r²SCAN gives GdMg3Hg4 [Im-3m] a largest atomic moment of 7.29 μB, a magnetisation of 0.50 T, a size of the spin polarisation at Fermi level of 17 % and a lead of parallel spins over the best other order of 26 meV per magnetic atom.
r²SCAN gives Cs2BeF4 [Pnma] an energy of formation of -3.32 eV/atom.
r2SCAN+U predicts that VBr2 [P312, No. 149] has a net moment of 0.33 μB/atom.
r2SCAN+rVV10 predicts that Hf5MnTe2 [I4/mcm] has a volume of 20.4 Å³/atom.
GW (G0W0 from r2SCAN) gives SiB3 [P2/m, No. 10] (start: r²SCAN) a calculated band gap of 2.27 eV. Experimentally, SiB3 (Imma) has a band gap of 2.0 eV (diffuse reflectance).
HSEsol predicts that BaLu2Se4 [P2/m] has a net moment of 0.00 μB/atom.
r²SCAN gives Cu2MgS2 [C2] an energy of formation of -0.71 eV/atom.
HSE06 gives WMoF6 [P4/mmm, No. 123] a calculated band gap of 2.99 eV.
PBE predicts that Lu3O4Cl [R-3m, No. 166] has a calculated band gap of 3.58 eV.
HSE06 gives Rb2PdSe2S4 [P4_2/m, No. 84] a calculated band gap of 2.03 eV.
r²SCAN gives LiAl(SO4)2 [C2, No. 5] a calculated band gap of 6.51 eV.
r²SCAN gives Cu2ZnGeSe4 [P-42c, No. 112] a net moment of 0.00 μB/atom.